First-principles data

Q: What does PET-OMat-S (machine-learned potential) give for NiIrFe2 (space group P4/mmm, No. 123)?
A: The mean atomic volume is 12.6 Å^3/atom.

Q: What does DFT (PBEsol) give for tetragonal perovskite barium titanium oxide (-2.4% uniaxial strain parallel to [110])?
A: The mean atomic volume is 12.7 Å^3/atom.
Experiment gives unstrained BaTiO3 (P4mm) a volume of 12.86 Å³/atom (diffraction).

Q: What does MACE-MPA-0 (machine-learned potential) give for FeNi2O4 (space group Fd-3m) (+1.5% biaxial strain in the (001) plane)?
A: The mean atomic volume is 10.6 Å^3/atom.

Task: estimate the DFT (PBE) result for Ga3AlN4 (space group P3m1).
Answer: mean atomic volume 11.8 Å^3/atom

Q: What does PET-MAD-S 1.6 (machine-learned potential) give for cubic zinc(II) selenide (+3.6% isotropic strain within the (001) plane)?
A: The mean atomic volume is 23.4 Å^3/atom.
Measurements on unstrained ZnSe (F-43m) find a volume of 22.76 Å³/atom (diffraction).

Task: estimate the DFT (PBEsol) result for elemental silver (space group Fm-3m, No. 225).
Answer: mean atomic volume 16.7 Å^3/atom
When it is measured, the volume is 16.87 Å³/atom (diffraction).

Task: estimate the DFT (LDA) result for HGaO2 (space group Pnnm, No. 58).
Answer: mean atomic volume 7.6 Å^3/atom
When HGaO2 (Pnma) is measured, the volume is 8.19 Å³/atom (diffraction).

Q: What does DFT (r2SCAN) give for ScInN2 (space group R-3m) (+1.6% biaxial strain in the (0001) plane)?
A: The mean atomic volume is 12.3 Å^3/atom.

Q: What does vdW-DF-C09 give for ZnCdMg6O8 (space group P2/m, No. 10) (+0.5% isotropic strain within the (010) plane)?
A: The mean atomic volume is 10.1 Å^3/atom.

Q: What does DFT (PBEsol) give for GeSnO2 (space group P2_1/m, No. 11)?
A: The mean atomic volume is 15.6 Å^3/atom.

Task: estimate the DFT (LDA) result for ZnMgSe2 (space group R3m, No. 160).
Answer: mean atomic volume 23.5 Å^3/atom

Task: estimate the PBE+U result for Eu5Bi2P2 (space group Cmce).
Answer: mean atomic volume 32.0 Å^3/atom

Q: What does MACE-MPA-0 (machine-learned potential) give for scandium(III) oxide (space group R-3c, No. 167) (pressure: 2 GPa)?
A: The mean atomic volume is 11.8 Å^3/atom.
In experiments on Sc2O3 (Ia-3) at ambient pressure, the volume is 11.80 Å³/atom (diffraction).

Q: What does MACE-MPA-0 (machine-learned potential) give for AuIn2 (space group Fm-3m)?
A: The mean atomic volume is 25.0 Å^3/atom.
In the lab, AuIn2 (Fm-3m) shows a volume of 22.91 Å³/atom (diffraction).

Task: estimate the CHGNet 0.3.0 (machine-learned potential) result for Ge2BiSbTe5 (space group Cm) (+3% biaxial strain in the (010) plane).
Answer: mean atomic volume 33.3 Å^3/atom

Q: What does DFT (PBE) give for CrB-type AlHf (pressure: 20 GPa)?
A: The mean atomic volume is 16.7 Å^3/atom.

Q: What does DFT (PBE) give for AlIn6P7 (space group R3m, No. 160)?
A: The mean atomic volume is 25.6 Å^3/atom.

Q: What does DFT (PBEsol) give for Zn2HgCdTe4 (space group R3m, No. 160) (+2.25% isotropic strain within the (0001) plane)?
A: The mean atomic volume is 32.0 Å^3/atom.

Q: What does PET-OMat-S (machine-learned potential) give for BeSnSe2 (space group R-3m, No. 166)?
A: The mean atomic volume is 20.7 Å^3/atom.

Task: estimate the DFT (PBEsol) result for Ge5SiN8 (space group I-4, No. 82) (-1% isotropic strain within the (001) plane).
Answer: mean atomic volume 10.9 Å^3/atom

Task: estimate the EAM (force field) result for AlW2 (space group P4_2/mnm, No. 136) (+0.5% isotropic strain within the (110) plane).
Answer: mean atomic volume 16.6 Å^3/atom

Task: estimate the MACE-MPA-0 (machine-learned potential) result for GaInSb2 (space group P3m1, No. 156).
Answer: mean atomic volume 32.9 Å^3/atom

Task: estimate the DFT (r2SCAN) result for B11 ZrAg (space group P4/nmm).
Answer: mean atomic volume 20.0 Å^3/atom
Experimentally, ZrAg (P4/nmm) has a volume of 19.85 Å³/atom (diffraction).

Task: estimate the PET-OMat-S (machine-learned potential) result for CoCaCl5 (space group C2/c, No. 15).
Answer: mean atomic volume 23.8 Å^3/atom